Simulation summary

[DFT-r2SCAN] monoclinic Mo₂NbS₁₀Ta₂ (#8): calculated Eg = 0.0 eV
[DFT-PBEsol] trigonal HgSeTe₂Zn₂ (#156), Cuᵢ×, 36 atoms per supercell: calculated occupied-unoccupied gap = 0.000 eV
[DFT-PBEsol] CuCoNiS4 (Imma), neutral Cu vacancy, 28-atom cell, from the pure elements: E_form = 1.2 eV
[DFT-PBEsol] tetragonal Al₄Fe₃ (#139): V/N = 12 Å^3/atom
[DFT-PBEsol] rhombohedral Fe₂LaSi (#160): net magnetization = 0.4 μ_B/atom
[PET-OMat-S (machine-learned potential)] monoclinic AsBa₂Ni₂P₃V₂ (#5): heat of formation = -0.8 eV per atom
[OFR2] triclinic GeSi₃Sn₆ (#1), V_Si× (next to 1 Ge and 3 Si), 30-atom supercell, referenced to the pure elements (remark: doubtful: it includes the strain energy of another functional's geometry): E_form = 1.5 eV
[PBEsol+D3] rhombohedral BrCsF₆(112̄0) surface (#166), d_slab = 5.8 Å: electron affinity = 4.0 eV
[r²SCAN+SOC] hexagonal AgAlY (#187), Y_Ag×, 36 atoms per supercell: density of states within about 0.4 eV of the Fermi energy = 0.556 states/eV per atom
[BEEF-vdW] tetragonal PbYb (#123), V_Pb×, Pb-rich limit, 32-atom supercell (remark: doubtful: it includes the strain energy of another functional's geometry): E_form = 1.2 eV
[r²SCAN+D3(BJ)+SOC] hexagonal Ag₃In (#194): density of states within about 0.2 eV of the Fermi energy = 0.285 states/eV per atom
[DFT-r2SCAN] Ti3Co5Al2 (P4/mmm), (110) surface, 8.2 Å film (remark: doubtful): density of states within about 0.2 eV of the Fermi energy = 0.515 states/eV per atom, spin polarization P close to the Fermi level = 11.72 %, maximum atom-resolved spin moment = 1.333 μ_B
[rev-vdW-DF2] TaNbNi (Fmmm): density of states within about 0.4 eV of the Fermi energy = 1.005 states/eV per atom
[DFT-r2SCAN] tetragonal InLa₂Pd₂ (#127): heat of formation = -0.9 eV per atom
[DFT-HSE06] ZrVNb6 (Amm2): calculated Eg = 0.0 eV
[HSE06+D3(BJ)] hexagonal MoNb₂S₈V (#187): heat of formation = -1.2 eV per atom
[vdW-DF3-opt2] tetragonal AgRh₂Sc₃ (#123): density of states within about 0.4 eV of the Fermi energy = 0.650 states/eV per atom
[vdW-DF-cx] Ba6Sr5CaMg4 (C2/m): density of states within about 0.4 eV of the Fermi energy = 1.115 states/eV per atom
[DFT-r2SCAN] TiSiSb (P4/nmm), (100) surface, 5.4 Å film: specific surface energy = 1.5 J m⁻²
[EAM (force field)] tetragonal MoTaW(100) surface (#107), d_slab = 12.7 Å: specific surface energy = 2.6 J m⁻²
[DFT-PBEsol] rhombohedral La₂RhSe (#166): V/N = 27 Å^3/atom
[WC] L12 CrPt₃ (#221), Bi_Pt, 1-in-24 replacement (remark: doubtful): total magnetization of the cell = 24.1 μ_B
[rMS-RPBEl] orthorhombic B₂CrV (#38), Vac_B× (site 2 of 2), 28-atom supercell, referenced to the pure elements (remark: doubtful: it includes the strain energy of another functional's geometry): E_form = 2.0 eV
[TM] monoclinic AlNbO₄ (#12), Au_Nb, 1-in-6 replacement: calculated occupied-unoccupied gap = 1.231 eV
[DFT (LDA)] monoclinic NiSe₆V₂ (#12), Hf_V, 1-in-6 replacement (remark: doubtful: it includes the strain energy of another functional's geometry): substitutional energy = -1.2 eV
[DFT-r2SCAN] orthorhombic Al₈Rh₃Ru (#71) (remark: doubtful: the cell and its end members may not have kept one structure): enthalpy of mixing ΔH_mix from the I4/mmm end members RuAl₂ and RhAl₂ = 17.60 meV/atom
[HISS] orthorhombic InSbSe₃(100) surface (#62), d_slab = 5.0 Å: calculated lowest direct bandgap = 1.348 eV [measured: bulk InSbSe3 (Pnma): band gap = 0.92 eV (optical measurement)]
[DFT-r2SCAN] tetragonal CaIn₆Sn (#123), V_In× (site 1 of 2), 32 atoms per supercell: density of states within about 0.4 eV of the Fermi energy = 0.427 states/eV per atom
[PET-OMat-S (machine-learned potential)] Au2Cu3InSn6 (R-3): K0 = 60 GPa
[DFT-HSE06] Gd3YO6 (R-3), Lu substituting for Y (site 2 of 2), 1 in 4 (remark: doubtful: it includes the strain energy of another functional's geometry): substitutional energy = 0.1 eV
[DFT-PBEsol] hexagonal Be₃N₂ (#194): V/N = 7 Å^3/atom [measured: Be3N2 (Ia-3): volume = 6.75 Å³/atom (diffraction)]
[HSE03] hexagonal Co₃Rh(0001) surface (#194), d_slab = 4.1 Å (remark: doubtful: the cells may be in different spin or electronic states, so their differences needn't come from the stated change): workfunction = 4.5 eV